Calculated properties

| crystal | space group | case | theory | remark | volume [Å³ per atom] | measured |
|---|---|---|---|---|---|---|
| Ag1 C1 N1 O1 | P2_1/m, No. 11 | - | HSE06+D3(BJ) | - | 15.0 | volume = 14.89 Å³/atom (diffraction) |
| Ta2Si | P-3m1 | -1% biaxial strain in the (10-10) plane | mBEEF | - | 16.9 | - |
| B1 I1 Mg2 N2 | C2/c, No. 15 | - | r2SCAN | - | 16.5 | - |
| SrAgCuSi2 | F222 | - | vdW-DF-cx | - | 18.5 | - |
| Ag2 Be1 Ge1 Se1 Te3 | P1, No. 1 | +3% biaxial strain in the (001) plane | PET-OMAD-S (machine-learned potential) | - | 26.9 | - |
| CdI2-type nickel dioxide | - | - | SCAN+rVV10 | - | 9.7 | - |
| Cs2NaAuO | P4/mmm | - | PBEsol | - | 30.7 | - |
| epsilon-Au3In | - | - | HSE06 | - | 18.4 | volume = 17.98 Å³/atom (diffraction) |
| Al1 In3 N3 P1 | P3m1, No. 156 | - | r2SCAN | - | 16.4 | - |
| Co1 Sc4 | P-1, No. 2 | - | PBEsol | - | 20.0 | - |
| Al4 As4 S1 Zn1 | R3m, No. 160 | +1.6% biaxial strain in the (0001) plane | r2SCAN | - | 22.8 | - |
| In1 S3 Si1 | P-31m, No. 162 | -1% biaxial strain in the (0001) plane | LDA | - | 20.5 | - |
| Fe2 V1 | I4/mmm, No. 139 | - | TM | doubtful | 11.7 | - |
| Ga5 P3 Sb2 | R3m, No. 160 | - | mBEEF | - | 23.8 | - |
| Cu5 Te1 Y1 | P4/mmm, No. 123 | - | vdW-DF3-opt2 | - | 17.3 | - |
| Au3 Rb1 Si1 | R3m, No. 160 | - | r2SCAN | - | 23.4 | - |